DFT results

We ran r²SCAN on Li3Y2AgSi4 (P-4m2) and found that its mean atomic volume is 17.9 A^3/atom.
When ordered Ba<sub>2</sub>NBr<sub>0.8</sub>Cl<sub>0.2</sub> (R-3m, no. 166) is calculated with r²SCAN+rVV10, the mean atomic volume is 28.5 A^3/atom.
When ZrTi2Pt (P42/mmc) is calculated with r²SCAN+rVV10, the mean atomic volume is 17.2 A^3/atom.
When CuScOS (P4/nmm, no. 129) is calculated with r²SCAN, the mean atomic volume is 13.6 A^3/atom.
We ran HSE06 on ZnBeSe<sub>2</sub> (Pmc2<sub>1</sub>, no. 26) and found that its mean atomic volume is 19.9 A^3/atom.
When PtCdSn (Pnma, no. 62) is calculated with r²SCAN, the mean atomic volume is 20.4 A^3/atom.
When Na2YInO4 (R-3m) is calculated with r²SCAN+rVV10, the mean atomic volume is 12.9 A^3/atom.
We ran r²SCAN+rVV10 on Zr3O (R32) and found that its mean atomic volume is 17.8 A^3/atom. In the lab, Zr3O (R-3c) shows a volume of 17.83 Å³/atom (diffraction).
We ran r²SCAN on brannerite-type ZnV2O6 (C2/m) and found that its mean atomic volume is 11.1 A^3/atom. Measurements on ZnV2O6 (C2) find a volume of 11.07 Å³/atom (diffraction).
When ZnSiP<sub>2</sub> (Pna2<sub>1</sub>, no. 33) is calculated with r²SCAN, the mean atomic volume is 18.9 A^3/atom.
We ran PBEsol on AlB2-type MoB<sub>2</sub> and found that its mean atomic volume is 8.6 A^3/atom. Experiment gives it a volume of 8.14 Å³/atom (diffraction).
We ran r²SCAN+rVV10 on B1 ScSe and found that its mean atomic volume is 20.1 A^3/atom. In the lab, ScSe (Fm-3m) shows a volume of 20.09 Å³/atom (diffraction).
When Na<sub>4</sub>Zn<sub>3</sub>Ni<sub>9</sub>O<sub>16</sub> (P-1, no. 2) is calculated with r²SCAN, the mean atomic volume is 9.4 A^3/atom.
We ran r²SCAN on CaFe2O4-type SrSc<sub>2</sub>O<sub>4</sub> and found that its mean atomic volume is 12.5 A^3/atom.
We ran r²SCAN+rVV10 on MgRhSeCl3 (P21/m) and found that its mean atomic volume is 21.3 A^3/atom.
When ThSi (Fm-3m) is calculated with r²SCAN, the mean atomic volume is 27.7 A^3/atom. Experimentally, ThSi (Pnma) has a volume of 24.08 Å³/atom (diffraction).
When AgZnVO<sub>4</sub> (I-4, no. 82) is calculated with r²SCAN, the mean atomic volume is 15.2 A^3/atom.
When KBe<sub>2</sub>Sb<sub>2</sub> (I4/mmm, no. 139) is calculated with r²SCAN+rVV10, the mean atomic volume is 23.4 A^3/atom.
When LuSc(BO<sub>3</sub>)<sub>2</sub> (R-3, no. 148) is calculated with r²SCAN, the mean atomic volume is 10.6 A^3/atom.
We ran r²SCAN+rVV10 on Pb(NO<sub>3</sub>)F (Amm2, no. 38) and found that its mean atomic volume is 13.8 A^3/atom.
When half-Heusler MgNiBi (F-43m) is calculated with r²SCAN+rVV10, the mean atomic volume is 19.6 A^3/atom.
We ran r²SCAN on Mg<sub>4</sub>Cd<sub>2</sub>In<sub>2</sub>Te (I4/mmm, no. 139) and found that its mean atomic volume is 23.2 A^3/atom.
We ran r²SCAN on Ca<sub>2</sub>NiH<sub>6</sub> (Fm-3m, no. 225) and found that its mean atomic volume is 9.5 A^3/atom.
We ran r²SCAN+rVV10 on Hg<sub>2</sub>OCl (C2/m, no. 12) and found that its mean atomic volume is 22.0 A^3/atom. When Hg2OCl (C2/c) is measured, the volume is 20.11 Å³/atom (diffraction).